According to GGA-PBEsol, zinc silicon nitride (P3m1) has a hole effective mass (harmonic mean over directions) of 0.617 m_e.
At the r²SCAN level, TaReS4 (P-6m2) (pressurized to 2 GPa) shows a DOS within ~0.2 eV of EF of 0.710 states/eV per atom.
According to GGA-PBEsol, niobium phosphide (I4_1md) ((001) in-plane biaxial strain of -2%) has an atomic volume of 15.2 A^3/atom.
At the PET-MAD-S 1.6+D3(BJ) (machine-learned potential) level, KNaSe (P4/nmm) shows a bulk modulus B of 22 GPa.
At the GGA-PBE level, Nd2Fe3MnGe4 (P-4m2) shows an atomic volume of 17.2 A^3/atom.
According to GGA-PBE, Ag3Cu3Sn2 (Pmm2) has an enthalpy of formation of 0.06 eV/atom.
At the Tersoff (force field) level, GeSi2 (P3m1) (-2% uniaxial strain along [0001]) shows an atomic volume of 20.6 A^3/atom.
At the r2SCAN+D3(BJ) level, Li4TaBiNb2O12 (R3) (+3% uniaxial strain along [0001], other dimensions held) shows a hole effective mass (harmonic mean over directions) of 2.058 m_e, an E_strain of 7.525 meV/atom and a stress along the uniaxial loading direction (positive for tension) of 7.441 GPa.
At the GGA-PBEsol level, half-Heusler ScPtSb (F-43m) shows an atomic volume of 20.9 A^3/atom.
At the GFN1-xTB (tight binding) level, ordered Pb3Hg0.5Zn0.5Se4 (P2/m) ((001) in-plane biaxial strain of -2.4%) (remark: doubtful: it relaxed to a cell whose proportions differ from the given one's by over 8%) shows an atomic volume of 24.6 A^3/atom.
According to SevenNet-l3i5 (machine-learned potential), TiWO5 (Pmn2_1) has a Debye temperature from elastic constants of 439.0 K.
According to PBE+D3(BJ), stannite-type Cu2ZnGeTe4 (remark: doubtful) has a DOS within ~0.2 eV of EF of 0.105 states/eV per atom.
According to PET-OMAD-S (machine-learned potential), rock-salt ZrN (Fm-3m) (+2.4% biaxial strain in the (001) plane, other dimensions held) has an E_strain of 24.18 meV/atom and a mean biaxial stress (tension positive) of 12.93 GPa.
When Co (P63/mmc) is measured, the volume is 11.07 Å³/atom (diffraction). According to GGA-PBE, alpha-cobalt (P6_3/mmc) has an atomic volume of 10.9 A^3/atom.
Experiment gives unstrained GaAs (F-43m) a volume of 22.59 Å³/atom (diffraction). According to SevenNet-0 (machine-learned potential), zinc-blende GaAs (F-43m) (-0.8% uniaxial strain along [110]) has an atomic volume of 23.7 A^3/atom.
At the rev-vdW-DF2 level, Mo2S2SeTe (P3m1) (-2% biaxial strain in the (0001) plane) shows an E_strain of 11.82 meV/atom and a mean biaxial stress (tension positive) of -4.740 GPa.